Compound, Space group, Case, Method, Remark, Result, measured
HoNaO6Ti2, Pm, -, DFT (r2SCAN), without LO-TO splitting, highest phonon wavenumber at q = 0 (without LO–TO splitting) 815 cm⁻¹, -
CaPdF4, I4/mcm, -, DFT (r2SCAN), -, net magnetization 0.00 μB/atom, -
t-O2Zr, -, -, DFT (r2SCAN), -, modulus of rigidity (G) 70.6 GPa; Young's modulus E 188 GPa, "Young's modulus = 200 GPa (tetragonal (Y-TZP), ceramic, yttria-stabilised); O2Zr (monoclinic, P21/c): shear modulus = 97 GPa (polycrystal, extrapolated to zero porosity)"
Cd3LaN3, P6_3/m, -, hybrid DFT (HSE06), -, theoretical energy band gap 0.52 eV, -
CaI2, P-3m1, -, r2SCAN+rVV10, -, net magnetization 0.00 μB/atom, -
CuLi3, Pm-3m, -, DFT-PBEsol, -, logarithmically averaged phonon energy ħω_log 15.7 meV; clean-limit London penetration depth 38 nm; ξ0 (clean limit) 1868 nm; λ⟨ω²⟩ 248 meV², -
CN2Zn, I-4m2, -, hybrid DFT (HSE06), -, theoretical energy band gap 4.27 eV, CN2Zn (I-42d): band gap = 4.32 eV (indirect gap)
ZrAsS, Immm, -, DFT (r2SCAN), -, net magnetization 0.00 μB/atom, -
BaCaSi, Pnma, -, hybrid DFT (HSE06), -, theoretical smallest direct gap 0.66 eV, -
L12 Al3Tm, -, -, DFT (r2SCAN), -, formation energy from the elements -0.45 eV/atom, -
AsIrSr, P2_13, -, DFT (r2SCAN), -, ρph(300 K) along the best-conducting direction (r2SCAN) 42.13 μΩ-cm, -
RbS2Sb, C2/c, "gap: HSE06, wavelength: 589, thickness: 500", DFT (r2SCAN), -, theoretical Kane parameter Ep for the transition across the lowest direct bandgap 0.00 eV, -
P3Te2Zr4, R3m, -, r2SCAN+rVV10, -, V/N 22.2 Å3/atom, -
Hf2S, P6_3/mmc, -, DFT (r2SCAN), -, V/N 19.1 Å3/atom, -
delafossite CuInO2, -, -, DFT (r2SCAN), -, electron effective mass m* 0.51 m_e, -
FNbO2, P4/mmm, -, r2SCAN+rVV10, without LO-TO splitting, highest phonon wavenumber at q = 0 (without LO–TO splitting) 477 cm⁻¹, -
LiV2O6H, P2/c, -, r2SCAN+rVV10, -, net magnetization 0.00 μB/atom, -
Bi4O7, P2_12_12_1, -, hybrid DFT (HSE06), -, theoretical energy band gap 1.95 eV, Bi4O7 (P-1): band gap = 1.89 eV (optical gap quoted from earlier work)
Mg3Ru2, P4132, -, "PBEsol, at 300 K with vibrations", -, atomic volume at room temperature with phonon contributions (PBEsol) 16.50 Å3/atom, volume = 16.63 Å³/atom (diffraction)
CdI2-type H2O2Zn, -, -, r2SCAN+D4, -, density 4.15 g/cc, "density = 4 g/cm³ (CdI2 type (C6), high-pressure form, powder, synthesised above 120 kbar at 400 C)"
AcH3Ru, Pm-3m, -, DFT (r2SCAN), -, V/N 11.7 Å3/atom, -
GaGePt, P4/nmm, -, "r2SCAN, for the best-conducting or the mean polarisation", -, energy ħω_pl of the lowest plasma resonance (highest-conductivity or mean polarisation) 16.38 eV, -
CsPo4Tl, P4/mmm, -, r2SCAN+rVV10, -, net magnetization 0.00 μB/atom, -
BNaO4Si, R3c, -, DFT (r2SCAN), -, high-frequency relative permittivity 2.16, -